{"formula": "cubic Ba2CaIrO6", "sg": "No. 225", "xc": "DFT (PBEsol)", "remark": "not the ground state", "largest local magnetic moment (spin contribution) [μ_B]": 1.288}
{"formula": "cubic RuNiSi", "sg": "No. 216", "case": "constrained to the CoNiSi lattice", "xc": "DFT (PBEsol)", "remark": "doubtful", "largest local magnetic moment (spin contribution) [μ_B]": 0.000}
{"formula": "VCrCl6", "case": "sheet", "xc": "DFT (PBE)", "largest local magnetic moment (spin contribution) [μ_B]": 2.656}
{"formula": "vanadium(IV) selenide", "case": "atomically thin sheet", "xc": "HSE06 hybrid DFT", "largest local magnetic moment (spin contribution) [μ_B]": 1.390}
{"formula": "monoclinic CaVPbO5", "sg": "No. 12", "xc": "r2SCAN meta-GGA", "largest local magnetic moment (spin contribution) [μ_B]": 0.000}
{"formula": "LaFeSc2O6", "sg": "I-42m", "xc": "DFT (PBE)", "remark": "not the ground state", "largest local magnetic moment (spin contribution) [μ_B]": 4.111}
{"formula": "cubic KCr4Sb12", "sg": "No. 204", "xc": "DFT (PBE)", "largest local magnetic moment (spin contribution) [μ_B]": 2.740}
{"formula": "rutile FeF2", "sg": "P42/mnm", "case": "+1.12% shear strain between [110] and [001]", "xc": "r²SCAN+rVV10", "largest local magnetic moment (spin contribution) [μ_B]": 3.408, "observed": "unstrained FeF2 (rutile, P42/mnm): ordered moment = 4.05 μB (powder, for Fe, neutron diffraction)"}